Computed values

Measurements on SSeW (Janus 2H-type monolayer, P3m1) find a highest zone-centre phonon of 420 cm⁻¹ (monolayer, 298 K, Raman). Within GFN1-xTB (tight binding), 2H-SSeW (+3% shear strain between [1-100] and [11-20]) (remark: without LO-TO splitting) is found to have a maximum zone-center phonon frequency (no LO-TO splitting) of 420 1/cm.
Within SevenNet-0 (machine-learned potential), ordered PTe0.5Se0.5 (R-3m) (remark: without LO-TO splitting) is found to have a maximum zone-center phonon frequency (no LO-TO splitting) of 230 1/cm.
A 2D slab of ordered GeS0.5Se0.5 (+2% uniaxial strain in its plane, at right angles to a shortest lattice vector, other dimensions held) was studied in CHGNet 0.3.0 (machine-learned potential) (remark: doubtful: it relaxed to a cell whose proportions differ from the given one's by over 8%; without LO-TO splitting), where its maximum zone-center phonon frequency (no LO-TO splitting) equals 233 1/cm.
Within MACE-MPA-0 (machine-learned potential), orthorhombic Br2Ca (remark: doubtful; without LO-TO splitting) is found to have a maximum zone-center phonon frequency (no LO-TO splitting) of 196 1/cm.
Within MACE-MPA-0+D3(BJ) (machine-learned potential), In2NP (P-4m2) (remark: without LO-TO splitting) is found to have a maximum zone-center phonon frequency (no LO-TO splitting) of 429 1/cm.
Within MACE-MPA-0 (machine-learned potential), As3La3PbS (P-6m2) (remark: without LO-TO splitting) is found to have a maximum zone-center phonon frequency (no LO-TO splitting) of 263 1/cm.
As measured, unstrained GeO2 (rutile-type, P42/mnm) has a highest zone-centre phonon of 873 cm⁻¹ (300 K, micro-Raman spectroscopy). Within rigid-ion Morse (force field), rutile GeO2 (P42/mnm) (+6.75% shear strain between [100] and [001]) (remark: without LO-TO splitting) is found to have a maximum zone-center phonon frequency (no LO-TO splitting) of 983 1/cm.
IrMnPb2Y2 (P-4m2) was studied in PET-OMat-S (machine-learned potential) (remark: without LO-TO splitting), where its maximum zone-center phonon frequency (no LO-TO splitting) equals 202 1/cm.